{"formula": "hexagonal close-packed molybdenum", "xc": "r²SCAN", "volume per atom [Å³/atom]": 16, "experimental value": "Mo (Im-3m): volume = 15.58 Å³/atom (diffraction)"}
{"formula": "BiS2", "sg": "C2/m", "xc": "DFT-LDA", "remark": "doubtful: it includes the strain energy of another functional's geometry", "heat of formation [eV/atom]": -0.4}
{"formula": "CoCu2Ni", "sg": "P4mm, no. 99", "xc": "PET-OMat-S (machine-learned potential)", "volume per atom [Å³/atom]": 11}
{"formula": "hcp Cu", "sg": "P63/mmc", "case": "at 3 GPa", "xc": "EAM (force field)", "remark": "without LO-TO splitting", "highest phonon wavenumber at q = 0 (without LO–TO splitting) [1/cm]": 259}
{"formula": "Li3Te3Tl", "sg": "Pm-3m, no. 221", "case": "(111) plane strained biaxially by +1%, remaining dimensions unchanged", "xc": "GGA-PBE", "average nearest-neighbour interatomic distance [Å]": 3.033, "minimum first-shell distance around Tl [Å]": 3.033, "d_max from Tl to its first coordination shell [Å]": 3.033}
{"formula": "Ge2ZrTiO8", "sg": "P2", "case": "+0.75% biaxial strain in the (001) plane", "xc": "r²SCAN", "calculated bandgap energy [eV]": 3.0}
{"formula": "BiGa2InO6", "sg": "R3, no. 146", "case": "shear strain of +1.2% between the [1-100] and [0001] directions", "xc": "GGA-PBE", "conduction-band effective mass [m0]": 0.63}
{"formula": "Al2N3Sc", "sg": "P3m1, no. 156", "xc": "r2SCANh", "calculated Eg (direct) [eV]": 4.237}
{"formula": "rhombohedral cesium germanium chloride", "case": "(0001) plane strained biaxially by +1.5%, remaining dimensions unchanged", "xc": "GGA-PBE", "average nearest-neighbour interatomic distance [Å]": 2.711, "minimum first-shell distance around Cs [Å]": 3.938, "d_max from Cs to its first coordination shell [Å]": 3.990}
{"formula": "cesium manganese iodide", "sg": "P6_3/mmc, no. 194", "xc": "GGA-PBEsol", "maximum site-projected spin moment [μ_B]": 4.351, "experimental value": "ordered moment = 3.7 μB (powder, for Mn, neutron diffraction)"}
{"formula": "CoFe4Ni3", "sg": "P4mm, no. 99", "case": "+2.4% biaxial strain parallel to (100)", "xc": "GGA-PBEsol", "volume per atom [Å³/atom]": 11}
{"formula": "Ge2SiSn", "sg": "P-4m2, no. 115", "xc": "RPBE", "K0 [GPa]": 52}
{"formula": "S5Ta2", "sg": "Pmmn, no. 59", "xc": "GGA-PBEsol", "remark": "without LO-TO splitting", "highest phonon wavenumber at q = 0 (without LO–TO splitting) [1/cm]": 522}
{"formula": "Al12MoTi2W", "sg": "I4/mmm, no. 139", "xc": "EAM (force field)", "remark": "doubtful: it relaxed to a cell whose proportions differ from the given one's by over 8%", "C44 [GPa]": 30.41}
{"formula": "SrCaRu2O6", "sg": "I-42m", "xc": "GGA-PBE", "cell length a [Å]": 5.489, "c-axis lattice parameter [Å]": 7.995, "ρ [g cm⁻³]": 5.871, "average nearest-neighbour interatomic distance [Å]": 2.095, "minimum first-shell distance around Sr [Å]": 2.560, "d_max from Sr to its first coordination shell [Å]": 2.745}
{"formula": "InMn3SbTi3", "sg": "Amm2, no. 38", "case": "(001) plane strained biaxially by +2.4%, remaining dimensions unchanged", "xc": "AM05", "remark": "doubtful", "DOS near EF (about ±0.2 eV) [states/eV per atom]": 0.907, "spin polarisation of the electronic states near the Fermi level [%]": -10.59, "maximum site-projected spin moment [μ_B]": 2.571}
{"formula": "AlNbO6Pb2", "sg": "P4/mmm, no. 123", "case": "+0.5% biaxial strain parallel to (001)", "xc": "DFT-LDA", "cell length a [Å]": 3.934, "c-axis lattice parameter [Å]": 7.706, "ρ [g cm⁻³]": 8.774, "average nearest-neighbour interatomic distance [Å]": 2.067, "minimum first-shell distance around Al [Å]": 1.891, "d_max from Al to its first coordination shell [Å]": 1.967}
{"formula": "AlGaN2", "sg": "P3m1, no. 156", "case": "uniaxially strained by +2% along [1-100]", "xc": "HSE06@PBE", "calculated bandgap energy [eV]": 3.7}
{"formula": "LaCo2As2", "sg": "I4/mmm", "case": "+1.5% biaxial strain in the (001) plane", "xc": "GGA-PBEsol", "strain along the (001) plane normal [%]": -1.926}
{"formula": "As3In5Sb2", "sg": "I-4m2, no. 119", "case": "-0.8% biaxial strain parallel to (001)", "xc": "MACE-MPA-0 (machine-learned potential)", "strain energy Es [meV per atom]": 0.634, "mean in-plane stress σ∥ (positive = tensile) [GPa]": -0.395}
{"formula": "RuSn2", "sg": "P4_2/mnm, no. 136", "xc": "GGA-PBEsol", "ρ [g cm⁻³]": 8.009, "average nearest-neighbour interatomic distance [Å]": 2.588, "cell length a [Å]": 6.549, "c-axis lattice parameter [Å]": 3.273, "mean bond length between the Sn site and its 6 nearest neighbours [Å]": 3.008}
{"formula": "HfSe8Ti2Zr", "sg": "P3m1, no. 156", "xc": "rev-vdW-DF2", "DOS near EF (about ±0.4 eV) [states/eV per atom]": 0.308}
{"formula": "NbVZn6", "sg": "P4/mmm, no. 123", "case": "+3% biaxial strain parallel to (001)", "xc": "GGA-PBE", "cell length a [Å]": 4.000, "c-axis lattice parameter [Å]": 7.504, "ρ [g cm⁻³]": 7.414, "average nearest-neighbour interatomic distance [Å]": 2.723, "minimum first-shell distance around V [Å]": 2.703, "d_max from V to its first coordination shell [Å]": 2.829}
{"formula": "Ba2ScTaO6", "sg": "P4/mmm", "xc": "r²SCAN", "remark": "doubtful", "conduction-band effective mass [m0]": 0.47}